Simulation summary

crystal; space group; system; theory; remark; volume [Å³/atom]; expt.
HfO8Sn3; #115; external pressure of 16 GPa; PET-OMat-S (machine-learned potential); -; 10.8; -
BrFRb2; #127; -; PBE+D3(BJ); -; 30.4; -
Ge2NiZr; #31; biaxially strained by -2% in the (010) plane; MACE-MPA-0 (machine-learned potential); -; 16.1; -
CPb3; #6; -; r2SCAN+rVV10; -; 28.6; -
BMo2PW2; #4; +1% strain applied along the [100] axis; PET-MAD-S 1.6 (machine-learned potential); -; 14.1; -
ordered Zn0.25Cd0.75Te; #215; -2.4% strain applied along the [110] axis; bond-order (force field); -; 31.9; -
La2PtIn5Ga5; I-4m2; -; DFT (PBE); -; 24.4; -
NbO4Y; #125; -; SevenNet-0 (machine-learned potential); -; 12.6; NbO4Y (C2/c): volume = 12.36 Å³/atom (diffraction)
Al2Ir; #225; -; MS2; -; 16.6; -
ordered Si0.5Ge0.5; #51; biaxially strained by -3% in the (100) plane; GFN1-xTB (tight binding); -; 22.3; -
wurtzite AlP; -; -; PBE+D3(BJ); -; 20.3; -
PtSi; #221; -; PET-OMAD-S (machine-learned potential); -; 14.2; PtSi (Pnma): volume = 14.79 Å³/atom (diffraction)
Cu2O6SnTi; #146; -; DFT (PBEsol); -; 10.7; -
CoMn3NiPd; #99; -; DFT (PBE); -; 13.2; -
AlAsInN; #25; biaxially strained by -0.75% in the (001) plane; DFT (PBE); -; 18.6; -
CdSnO2; P4/nmm; at 0.5 GPa; r2SCAN+D3(BJ); -; 15.7; -
LaOPZn; #129; biaxially strained by +1% in the (100) plane; DFT (r2SCAN); -; 18.4; -
Br6K2Se; #225; +0.5% strain applied along the [110] axis; DFT (r2SCAN); -; 32.1; unstrained Br6K2Se (Fm-3m): volume = 30.91 Å³/atom (diffraction)
stishovite (SiO2); P42/mnm; -; PBE+D3; -; 8.0; volume = 7.77 Å³/atom (diffraction)
GaB2N2P; P3m1; -; MACE-MPA-0 (machine-learned potential); -; 9.6; -
BaGe2MgO8Sr2; #164; -; DFT (PBE); -; 14.4; -
NdLaCo10; Pmmm; -0.5% biaxial strain in the (100) plane; DFT (PBE); -; 14.2; -
2H-NbS2; #194; -; GFN1-xTB (tight binding); doubtful: it relaxed to a cell whose proportions differ from the given one's by over 8%; 16.3; -
CSi; #187; -; DFT (PBE); -; 9.2; CSi (R3m): volume = 10.33 Å³/atom (diffraction)
HfMo3N4; #123; -; MACE-MPA-0 (machine-learned potential); -; 11.0; -
SiGe2C; P-4m2; +1.5% uniaxial strain along [100]; optB88-vdW; -; 17.3; -
ferroelectric orthorhombic HfO2; -; -; SevenNet-l3i5 (machine-learned potential); -; 11.3; HfO2 (P21/c): volume = 11.53 Å³/atom (diffraction)
MoSe2Te2Zr; #8; +1% strain applied along the [001] axis; PBE+D3(BJ); -; 24.0; -
NaO2Sb; #166; -; DFT (PBEsol); -; 14.2; -
perovskite F3MnTl; -; +0.75% strain applied along the [001] axis; DFT (PBE); -; 16.0; -
chloromagnesite (Cl2Mg); -; -; PET-OMat-S+D3(BJ) (machine-learned potential); -; 22.1; volume = 21.88 Å³/atom (diffraction)
α-OSn; #129; biaxially strained by +1.5% in the (001) plane; rev-vdW-DF2; -; 18.2; unstrained OSn (P4/nmm): volume = 17.48 Å³/atom (diffraction)